Crystal; Space group; System; Method; Remark; Result; lab value
CsRbF2; R-3m; (11-20) surface, 6.3 Å film; PET-OMAD-S (machine-learned potential); -; E_surf 0.3 J/m^2; -
fluorite-type BaCl₂; -; (111) slab, d_slab = 12.8 Å; r²SCAN; -; ionization potential 7.4 eV; -
ordered Zr₀.₂Ti₀.₈N; #87; (001) slab, d_slab = 8.6 Å; PW91; doubtful: it includes the strain energy of another functional's geometry; E_surf 1.3 J/m^2; -
N₅NbTi₂Zr₂; #71; -; PET-OMAD-S (machine-learned potential); -; formation energy -1.8 eV per atom; -
Na₂O₄W; #227; -; r²SCAN; -; "⟨ε∞⟩ 2.733; long-wavelength refractive index n∞ averaged over polarisation directions 1.653; birefringence (ne − no) 0.000"; refractive index = 1.679 (powder, at 589 nm, grain immersion)
O₆Si₂Sn; #5; Al_Sn, 1 out of 4; r²SCAN; doubtful: it includes the strain energy of another functional's geometry; energy of substitution -1.9 eV; -
Cl₆Cs₂InLi; #225; neutral V_Cs, supercell size: 30 atoms; r²SCAN; doubtful: the moment doesn't fit the electron count, so bands are partly filled on this k-mesh; "net spin magnetic moment per cell 0.629 μ_B; largest local magnetic moment (spin contribution) 0.073 μ_B"; -
AsGa; -; (110) slab, d_slab = 4.0 Å; GGA-PBEsol; -; ionization potential 5.3 eV; ionisation energy = 5.49 eV ((110) face, photothreshold)
PdTh; #62; (001) slab, d_slab = 5.8 Å; r2SCAN+SOC; -; E_vac − EF 3.0 eV; -
MoSi₂Ti; #31; (100) slab, d_slab = 4.0 Å; GGA-PBEsol; -; E_vac − EF 4.5 eV; -
Cd₂IP₃; #15; (001) slab, d_slab = 3.7 Å; r²SCAN; -; electron affinity χ 3.5 eV; -
Bi₂MnS₂Te₂; #160; -; DFT-LDA; -; mean atomic volume 26 Å^3/atom; -
As₂Ni; #15; -; GGA-PBEsol; -; formation energy -0.2 eV per atom; -
CuMgO₂; #11; Ga_Cu (site 2 of 2), 1 out of 8; GGA-PBEsol; -; energy of substitution -2.8 eV; -
BiNaS₂; #166; (112̄0) slab, d_slab = 8.1 Å; HSE; -; calculated lowest direct bandgap 2.700 eV; BiNaS2 (alloy, Fm-3m): band gap = 1.4 eV (nanostructure, optical absorption)
ClInS₄Sb₂; #12; two-dimensional crystal, 2 ML; PBE+D3(BJ); -; cleavage energy 0.5 J/m^2; -
AuCa₂N; #63; -; WC; -; formation energy -1.0 eV per atom; -
ordered Ga₀.₅Al₀.₅As₀.₅Sb₀.₅; #156; In_Al, 1 out of 9; GGA-PBE; -; calculated gap between the highest occupied and lowest unoccupied levels 0.000 eV; -
B1 CNb; -; (110) slab, d_slab = 14.3 Å; GGA-PBE; -; total density of states (TDOS) at EF 0.429 states/eV per atom; -
ZnIn2Se4; I-4; -; GGA-PBE; -; bulk modulus B0 29 GPa; -
CeOS; #156; -; MACE-MPA-0+D3(BJ) (machine-learned potential); -; lowest optical phonon frequency at Γ (imaginary shown as negative) 22.93 cm⁻¹; -
orthorhombic KNbO₃; -; neutral V_O (6-fold site), supercell size: 30 atoms; GGA-PBE; -; "calculated max. energy gap near EF 1.726 eV; calculated gap between the highest occupied and lowest unoccupied levels 0.000 eV"; -
Ge₂PbSi₂Sn; #1; -; GGA-PBEsol; -; mean atomic volume 26 Å^3/atom; -
ordered Sc₀.₇₅Al₀.₂₅N; #221; -; GGA-PBE; -; formation energy -1.6 eV per atom; -
ordered Al₀.₇₅Ga₀.₂₅Te₀.₅Se₀.₅; #156; -; PET-OMat-S+D3(BJ) (machine-learned potential); -; "arithmetic mean of the Voigt and Reuss shear moduli 16.53 GPa; E_Hill 41.31 GPa; maximum zone-centre phonon frequency ω_max of the modelled cell 436.2 cm⁻¹; enthalpy of mixing ΔH_mix from the P6̄m2 end members Ga₂TeSe and Al₂TeSe -17.64 meV atom⁻¹"; -
Ag₄OS₇Si₂Zn₂; #1; -; r²SCAN; -; mean shortest distance from S to any other atom 2.139 Å; -
ordered Cd₀.₂₅Hg₀.₇₅I₂; #25; -; PBE+D3(BJ); -; reciprocal of the direction-averaged inverse hole effective mass 0.467 m_e; -
Be2YN2Br; P-6m2; -; GGA-PBEsol; doubtful; density of electronic states g(E) within roughly 0.4 eV on either side of the Fermi level 0.211 states/eV per atom; -
ordered In₀.₅Ga₀.₅S; #160; Cd_Ga, 1 out of 7; PBE+D3(BJ); -; "unit cell dimension a 3.770 Å; c-axis lattice parameter 23.26 Å; average distance from the dopant site to its 4 nearest neighbors 2.617 Å; relative variation of the volume per atom 0.556 %"; -
As₂CCa₃V; #187; Ta_V, 1 out of 4; PW91; doubtful: it includes the strain energy of another functional's geometry; energy of substitution -0.4 eV; -
Ru; -; (0001) slab, d_slab = 8.5 Å; GGA-PBE; -; density of electronic states g(E) within roughly 0.2 eV on either side of the Fermi level 1.107 states/eV per atom; -
PdPtSi₄; #166; (112̄0) slab, d_slab = 4.4 Å; GGA-PBE; -; density of electronic states g(E) within roughly 0.2 eV on either side of the Fermi level 0.560 states/eV per atom; -